Simulation summary

compound & symmetry & system & functional & remark & result & experimental value \\
\hline
ZrBrCl & P4/nmm & - & GGA-PBE & - & heat of formation -0.9 eV atom⁻¹ & - \\
ZrSiO4 (zirconium orthosilicate) & P321 & - & r²SCAN & - & heat of formation -3.2 eV atom⁻¹ & ZrSiO4 (phase not stated): formation enthalpy = -2023.8 kJ/mol, or -3.4959 eV/atom (298 K) \\
InGa2P3 & P63mc & - & r²SCAN & - & calculated smallest valence-to-conduction band gap at the same k-point 1.288 eV & - \\
YSc2InAs4 & I4/mmm & - & GGA-PBEsol & - & bulk modulus B 82 GPa & - \\
Y2Sc2AlN5 & Cm & -3.6% uniaxial strain along [100] & PET-MAD-S 1.6+D3(BJ) (machine-learned potential) & - & strain-induced change in total energy 17.36 meV atom⁻¹; σ_uniaxial (tensile > 0) -13.04 GPa & - \\
TlBiS2 (thallium bismuth disulfide) & R-3m & under biaxial strain of +0.75% in the (0001) plane & PET-OMat-S (machine-learned potential) & - & lowest ω_opt(Γ) (< 0 if imaginary) 36.91 cm-1 & - \\
CoTiNi2Ge4 & Pm & - & GGA-PBEsol & - & electronic density of states near the Fermi level (within about 0.2 eV) 0.571 states/eV per atom & - \\
L12 Ni3Ge & - & at 8 gigapascals & AM05 & - & lowest ω_opt(Γ) (< 0 if imaginary) 211.1 cm-1 & - \\
Sr2ZrGeO6 & Fm-3m & - & GGA-PBEsol & - & heat of formation -2.9 eV atom⁻¹ & - \\
LuNbN2Br2 & - & two-dimensional structure, at the lattice parameters of ScNbN2Br2 & HSE & - & calculated smallest valence-to-conduction band gap at the same k-point 1.704 eV & - \\
InS (indium(II) sulfide) & C2/m & - & PET-OMat-S (machine-learned potential) & doubtful: it includes the strain energy of another functional's geometry & heat of formation -0.5 eV atom⁻¹ & InS (Pnnm): formation enthalpy = -0.715 eV/atom \\
LuTaS4 & P-4m2 & - & SevenNet-0 (machine-learned potential) & - & second-order elastic constant C44 14.98 GPa & - \\
NbMoN2 & P-3m1 & - & PET-OMAD-S (machine-learned potential) & - & G_Hill 200.9 GPa; E_VRH 501.0 GPa; second-order elastic constant C11 513.4 GPa; second-order elastic constant C12 210.2 GPa; second-order elastic constant C13 207.4 GPa; second-order elastic constant C33 720.0 GPa & - \\
Ru2B3 & P63/mmc & - & PW91 & - & electronic density of states near the Fermi level (within about 0.2 eV) 0.209 states/eV per atom & - \\
ZrNb2MoN4 & Cm & - & PET-OMat-S (machine-learned potential) & - & volume per atom 11 Å3/atom & - \\
BaBe3O4 & P-62c & at the lattice parameters of SrBe3O4 & GGA-PBE & - & static dielectric constant κ 8 & - \\
TiO2 (titania) & I41/amd & at the lattice parameters of HfO2 & GLLB-SC & - & directionally averaged hole effective mass (harmonic mean) 1.274 m_0 & unstrained TiO2 (anatase, I41/amd): hole mass = 0.8 m_e \\
La2Co3 & Cmce & - & r²SCAN+rVV10 & - & net magnetic moment μ 0.5 Bohr magnetons per atom & - \\
rock-salt indium(III) nitride & - & under biaxial strain of +2.4% in the (001) plane & r²SCAN & - & calculated smallest valence-to-conduction band gap at the same k-point 1.054 eV & unstrained InN (wurtzite, P63mc): band gap = 0.7 eV (298 K, approximate) \\
alpha-elemental tin & Fd-3m & at 0.5 gigapascals & PET-MAD-S 1.6 (machine-learned potential) & - & volume per atom 35 Å3/atom & Sn (Fd-3m) at ambient pressure: volume = 34.19 Å³/atom (diffraction) \\
CaSrHf2O6 & P4/mmm & at 2.5 gigapascals & GGA-PBEsol & - & volume per atom 13 Å3/atom & - \\
ScSi2NbO8 & I-4m2 & under biaxial strain of -1.2% in the (110) plane & r²SCAN & - & conduction-band effective mass 1.93 m_0 & - \\
HfTi4N5 & Immm & at 4 gigapascals & GGA-PBE & - & electronic density of states near the Fermi level (within about 0.2 eV) 0.408 states/eV per atom & - \\
Ti3NiSi4 & Pm & at 7.5 gigapascals & GGA-PBEsol & - & cell parameter a 4.898 angstrom; cell length b 3.885 angstrom; c-axis length 5.671 angstrom; ρ_calc 4.992 g/cc; mean nearest-neighbor separation 2.408 angstrom & - \\